crystal & symmetry & case & functional & remark & result & experiment \\
\hline
lithium thiogallate (LiGaS2) & Pmn21, orthorhombic & (100) face, 5.7 Å film & DFT (LDA) & doubtful: it includes the strain energy of another functional's geometry & surface energy γ 0.58 J m-2 & - \\
TiSnO4 & - & (010) film, about 10 Å thick ({110} on the underlying tetragonal axes), with S for the outermost O & DFT-PBE & - & average distance from each atom to its closest neighbor 2.053 Å; out-of-plane distance between the outermost atoms 10.49 Å; nearest-neighbour separation between a substitutional atom and the host film 2.368 Å & - \\
cubic aluminum arsenide & - & - & LAK & - & atomic volume 23.5 A^3/atom & volume 22.67 Å³/atom (diffraction) \\
In4GaAlAs6 & Cm & - & DFT-PBE & - & atomic volume 27.5 A^3/atom & - \\
Cs2ScInF6 & Fm-3m & (110) surface, 6.7 Å film & DFT-PBE & - & average distance from each atom to its closest neighbor 2.256 Å; slab thickness between the outermost nuclei 5.028 Å; minimum interatomic distance 1.968 Å & - \\
Ni3Sn & P63/mmc & neutral Ni-on-Sn antisite, 24-atom cell & DFT-PBEsol & doubtful & density of electronic states g(E) within roughly 0.4 eV on either side of the Fermi level 1.022 states/eV per atom; spin polarization near EF -11.54 %; net spin magnetisation per cell 1.429 Bohr magnetons & - \\
Mg2Pb2SSe3 & P1 & neutral Se-on-S antisite (next to 2 Mg and 4 Pb), 32-atom cell & DFT (r2SCAN) & - & average nearest-neighbor outward relaxation at the defect site 0.037 Å; greatest distance moved by any host atom 0.111 Å & - \\
(001) Ti2NbN3 surface & Immm, orthorhombic & 4.6 Å film & DFT-PBE & - & vacuum work function 3.35 eV & - \\
FePtNi & P3m1 & (11-20) surface, 5.3 Å film & DFT (LDA) & doubtful: it includes the strain energy of another functional's geometry & surface energy γ 2.84 J m-2 & - \\
ilmenite TiFeO3 & R-3 & Ru substituting for Fe, 1 in 8 & vdW-DF-cx & doubtful: it includes the strain energy of another functional's geometry & energy of substitution 1.53 eV & - \\
Ta3C2Si & P63/mmc, hexagonal & - & PBE+SOC & - & density of electronic states g(E) within roughly 0.4 eV on either side of the Fermi level 0.450 states/eV per atom & - \\
TaNO & C2/m, monoclinic & - & DFT-PBEsol & doubtful: it includes the strain energy of another functional's geometry & E_form -1.99 eV per atom & - \\
zincblende boron phosphide & F-43m, cubic & - & PBE+D3(BJ) & - & atomic volume 11.7 A^3/atom & volume 11.68 Å³/atom (diffraction) \\
InAlPAs & Pmm2, orthorhombic & substitutional Te on the P site, 1 in 8 & PET-OMAD-S (machine-learned potential) & - & energy of substitution 0.18 eV & - \\
SnSi5 & Imm2 & (010) surface, 11.9 Å film, hydrogen-capped & DFT-PBEsol & - & centre-to-centre vertical distance between the film's highest and lowest atoms other than hydrogen 10.12 Å; minimum pair distance r_min (H atoms omitted) 2.343 Å & - \\
HfZrSiGeO8 & I-4m2, tetragonal & - & DFT-PBE & - & atomic volume 11.5 A^3/atom & - \\
YNbB4 & Pmmm, orthorhombic & neutral Nb vacancy, 24-atom cell, from the pure elements & DFT-PBE & doubtful: it includes the strain energy of another functional's geometry & E_f 5.00 eV & - \\
MnZnCl4 & C2/m, monoclinic & 2D sheet, 2 layers & B3LYP & - & net magnetization 0.83 Bohr magnetons per atom & - \\
strontium disilicide (SrSi2) & P4332, cubic & (001) face, 6.5 Å film & hybrid DFT (HSE06) & - & vacuum work function 3.59 eV & - \\
2H-MoTe2 & P63/mmc & sheet, 1 layer & HSE06@PBE & - & calculated minimum direct band gap 1.573 eV & MoTe2 (P63/mmc): smallest direct gap 1.06 eV (roughly, as the A exciton's energy, at an unstated temperature, by spectroscopic ellipsometry, on exfoliated multilayer flakes) \\
GePbSi2C3Sn & Pm, monoclinic & - & r2SCAN+rVV10 & - & density of electronic states g(E) within roughly 0.4 eV on either side of the Fermi level 0.043 states/eV per atom & - \\
(100) ZrWTe8 surface & P422, tetragonal & 13.0 Å film & DFT-PBEsol & - & vacuum work function 4.77 eV & - \\
Ga3AlAs3Sb & Cm & (010) surface, 8.2 Å film & HSE06@PBE & - & IP 5.25 eV & - \\
(11-20) GaAlNP surface & P3m1, trigonal & 3.5 Å film & WC & - & IP 5.51 eV & - \\